Computed values

Calculations on HfZr2Cu (P4/mmm) (-0.8% biaxial strain in the (001) plane) with HSE yield a computed band gap E_g of 0.00 eV.

With HSE, we obtain for ordered AgScS₁.₅Se₀.₅ (C2) (+1% equibiaxial strain in (001)) a computed band gap E_g of 2.70 eV.

With HSE, we obtain for BaTiN₂ (I4̄2d) a computed band gap E_g of 2.73 eV.

With GGA-PBEsol, we obtain for Ga₂B₂P₃Sb (R3m) a computed band gap E_g of 0.51 eV.

Calculations on SrZnInSi₂ (Imm2) with GGA-PBEsol yield a computed band gap E_g of 0.00 eV.

With HSE, we obtain for Zn4Te3Se (Amm2) a computed band gap E_g of 1.85 eV.

With HSE, we obtain for AgZnScSe3 (Cm) (on the lattice of AgZnGaSe3) a computed band gap E_g of 2.30 eV.

With GGA-PBEsol, we obtain for FePdCu₂ (P4mm) (-2% axial strain in the [100] direction) a computed band gap E_g of 0.00 eV.

With TM, we obtain for In₃BN₂P₂ (P4̄m2) a computed band gap E_g of 0.00 eV.

With r²SCAN, we obtain for NaLiSrBr₄ (Cm) a computed band gap E_g of 4.94 eV.

Calculations on Sb₂S₂Se (R3̄m) with PBE0-1/3 yield a computed band gap E_g of 1.92 eV. Measurements on Sb2S2Se (alloy, Pnma) find a band gap of 1.42 eV (film, optical transmission).

Calculations on ordered MgSn₀.₅Si₀.₅N₂ (I4̄2m) (-1.5% axial strain in the [100] direction) with r²SCANh yield a computed band gap E_g of 2.57 eV.

Calculations on chalcopyrite CdSnP₂ (I4̄2d) with HSE yield a computed band gap E_g of 1.17 eV. Experimentally, it has a band gap of 1.17 eV (chalcopyrite, direct, lowest interband transition A).

Calculations on BaHfAs₂O₈ (P3̄) with HSE yield a computed band gap E_g of 6.10 eV.

Calculations on AgCoSeS (Cm) with HSE yield a computed band gap E_g of 0.90 eV.

With HSE, we obtain for Ga2Al3As5 (I-4m2) a computed band gap E_g of 1.99 eV.

With TASK, we obtain for MoGaOI₄ (C2) a computed band gap E_g of 0.00 eV.

Calculations on ZrRu₂In (Fm3̄m) with PBEsol+DMFT yield a computed band gap E_g of 0.00 eV.

Calculations on PbSiGe₆ (I4̄) (+1% equibiaxial strain in (001)) with GFN1-xTB (tight binding) yield a computed band gap E_g of 0.00 eV.

With r²SCANh, we obtain for ordered Hg₀.₂₅Zn₀.₇₅S (Cm) a computed band gap E_g of 2.21 eV.

With r²SCANh, we obtain for CaTi2O4-type MgAl₂O₄ (+0.5% axial strain in the [001] direction) a computed band gap E_g of 7.05 eV.

Calculations on GaSb (C2/m) with MS-B86bl yield a computed band gap E_g of 0.00 eV. When GaSb (zinc blende, F-43m) is measured, the band gap is 0.73 eV (300 K, direct).

With GW (G0W0 from r²SCAN), we obtain for AgIrS2 (R3m) a computed band gap E_g of 0.83 eV.

With LDA, we obtain for rhombohedral Bi₂Te₃ (R3̄m) (-1.5% axial strain in the [112̄0] direction) a computed band gap E_g of 0.39 eV. As measured, unstrained Bi2Te3 (tellurobismuthite, R-3m) has a band gap of 0.15 eV.